{"compound": "Cu₂Se₄W", "space_group": "I4̄2m", "method": "hybrid DFT (HSE06)", "calculated least direct gap [eV]": 2.32, "density [g/cm³]": 5.55, "energy above competing phases [meV/atom]": -10}
{"compound": "O₆PtSbY", "space_group": "P312", "method": "a learned potential, quasi-harmonic to first order, on a structure that the potential relaxed and DFT didn't", "thermal expansion along c at 300 K by a learned potential [10⁻⁶/K]": 5.3}
{"compound": "Be₂CuNi₂Sc", "space_group": "Cmmm", "method": "DFT (r2SCAN)", "phonon-limited resistivity at 300 K along the best direction in r2SCAN [μΩ cm]": 8.05, "ratio of the highest to the lowest resistivity by direction in r2SCAN": 2.31, "phonon-limited resistivity at 77 K by Ziman's formula in r2SCAN [μΩ cm]": 1.29, "rise of the phonon-limited resistivity with temperature at 300 K in r2SCAN [% per K]": 0.408, "Drude lifetime of the electrons at 300 K in r2SCAN [fs]": 13.8, "plasma energy in r2SCAN [eV]": 5.44}
{"compound": "KNiO₂", "space_group": "P3̄m1", "method": "r²SCAN+U", "volume [Å³ per atom]": 16.1}
{"compound": "Cr₂N₃Zn", "space_group": "Immm", "system": "(010) slab", "method": "DFT (r2SCAN)", "work function [eV]": 4.48}
{"compound": "CuSbSe", "space_group": "Pbcn", "method": "r²SCAN+rVV10", "volume [Å³ per atom]": 24.4}
{"compound": "NiO₈Pd₃", "space_group": "P3̄m1", "system": "(0001) slab, non-spin-polarized", "method": "DFT (r2SCAN)", "ionization potential [eV]": 7.97}
{"compound": "Rh₅Y", "space_group": "P6/mmm", "method": "DFT (r2SCAN)", "volume [Å³ per atom]": 16.6, "observed": "volume = 16.38 Å³/atom (diffraction)"}